Simulation summary

MnBr₂ (manganous bromide) (space group C2/m, no. 12) / rVV10 / largest atomic spin magnetic moment: 4.382 Bohr magnetons [experiment: MnBr2 (CdI2 type, P-3m1): ordered moment = 5 μB (for Mn)]
Nb₅Si₃ (pentaniobium trisilicide) (space group I4/mcm, no. 140), +1% equibiaxial strain in (001) / DFT (PBE) / electronic density of states near the Fermi level (within about 0.4 eV): 0.431 states/eV per atom
ReWS₂Te₂ (space group Pmn2₁, no. 31) / r²SCAN+D3(BJ) / a: 3.271 Å / unit-cell parameter b: 6.032 Å / lattice constant c: 13.14 Å / crystallographic density Dx: 8.830 g cm⁻³ / average nearest-neighbor distance: 2.499 Å
Hf2S (space group P63/mmc), at 4 GPa / PET-MAD-S 1.6 (machine-learned potential) (remark: without LO-TO splitting) / ω_max(Γ): 327 cm-1
Hg₅SSe₄ (space group R3m, no. 160), +1% strain applied along the [0001] axis / Stillinger-Weber (force field) / total energy per atom referenced to zero strain: 0.536 meV atom⁻¹ / applied uniaxial stress (σ > 0 for tension): 0.628 GPa
MoWTa₂S₈ (space group Cm, no. 8) / r2SCAN meta-GGA / electronic density of states near the Fermi level (within about 0.4 eV): 0.386 states/eV per atom
Cu3Au-type MnNi₃ / SCAN / magnetic moment: 1.38 μB per atom [experiment: saturation moment per atom = 1.02 μB (atomically ordered)]
W₃TaN₄ (space group Amm2, no. 38), +1% equibiaxial strain in (001) / DFT (PBE) / longest N–X distance (X = first-shell neighbor): 2.248 Å / strain perpendicular to the (001) plane: -0.672 %
NbS₂ (niobium(IV) sulfide), two-dimensional (2D) nanosheet / DFT (PBEsol) / electronic density of states near the Fermi level (within about 0.4 eV): 0.515 states/eV per atom
Zr₃Hf₂O₁₀ (space group R-3m, no. 166), uniaxial ε_[0001] = -3%, ε⊥ = 0 / LAK / conduction-band effective mass: 1.00 m_0
PdCo₃ (space group C2/m, no. 12), without spin polarization / DFT (PBE) / electronic density of states near the Fermi level (within about 0.2 eV): 2.446 states/eV per atom / ⟨vF⟩: 1.978 10⁵ m/s
AlBiO₃ (space group I4/mcm, no. 140), cell parameters taken from InAlO₃ / SCAN / conduction-band effective mass: 0.23 m_0
MoTeSe, sheet / MACE-MPA-0 (machine-learned potential) / formation energy: -0.43 eV/atom
SnPb₂O₃ (space group P2₁/m, no. 11), -2.4% strain applied along the [100] axis / HSE06@PBE / computed minimum direct band gap: 2.639 eV
Ta₂O₅ (ditantalum pentoxide) (space group I4/mmm, no. 139) / DFT (PBE) / computed minimum direct band gap: 1.710 eV [experiment: Ta2O5 (Amm2): band gap = 4.0 eV (powder, diffuse reflectance)]
Pb2ZrTiO6 (space group P4/mmm) / DFT (PBE) / hole effective mass (harmonic mean over directions): 0.467 m_0
Hg₂SeTe (space group P3m1, no. 156), +2% strain applied along the [11-20] axis / SevenNet-0 (machine-learned potential) (remark: without LO-TO splitting) / ω_max(Γ): 143 cm-1
Zn₃V (space group Pm-3m, no. 221) / DFT-LDA / electronic density of states near the Fermi level (within about 0.2 eV): 0.501 states/eV per atom / ⟨vF⟩: 3.570 10⁵ m/s
NbTaN (space group P4/nmm, no. 129), -1.6% strain applied along the [110] axis / DFT (PBEsol) / electronic density of states near the Fermi level (within about 0.2 eV): 0.573 states/eV per atom / total energy per atom referenced to zero strain: 4.256 meV atom⁻¹ / applied uniaxial stress (σ > 0 for tension): -6.421 GPa
Zn₃S₂Te (space group P3m1, no. 156), -2% equibiaxial strain in (0001) / PET-OMAD-S (machine-learned potential) / total energy per atom referenced to zero strain: 7.475 meV atom⁻¹ / average in-plane stress (σxx + σyy)/2 (tensile > 0): -2.804 GPa
CoPtPdMn (space group P4mm, no. 99) / TPSS / computed Eg: 0.00 eV
Ti₈CN₃ (space group C222, no. 21), +1.2% equibiaxial strain in (001) / DFT (PBEsol) / volume: 12.7 Å3/atom
Hg₃SSeTe (space group P3m1, no. 156), cell parameters taken from Cd₃SSeTe / DFT (PBE) (remark: doubtful) / stiffness matrix element C13: 33.59 GPa / stiffness matrix element C33: 75.87 GPa / stiffness matrix element C44: 10.81 GPa
Cu₃Rh (space group Cmme, no. 67), cell parameters taken from CoCu₃ / WC / electronic density of states near the Fermi level (within about 0.2 eV): 0.644 states/eV per atom